Calculated properties

revPBE run on L12 Ni3Al finished: isotropic shear modulus = 84.5 GPa, isotropic Young's modulus = 218 GPa, orientation-averaged Poisson's ratio = 0.289, elastic stiffness c11 = 234 GPa, elastic stiffness c12 = 141 GPa, elastic stiffness c13 = 141 GPa [lab value: shear modulus = 77.3 GPa (L1_2), Young's modulus = 203.1 GPa (polycrystal, 298 K), Poisson's ratio = 0.305 (cubic L12, ceramic, 300 K), C11 = 223 GPa (L1_2, single crystal, 298 K), C12 = 148 GPa (γ')]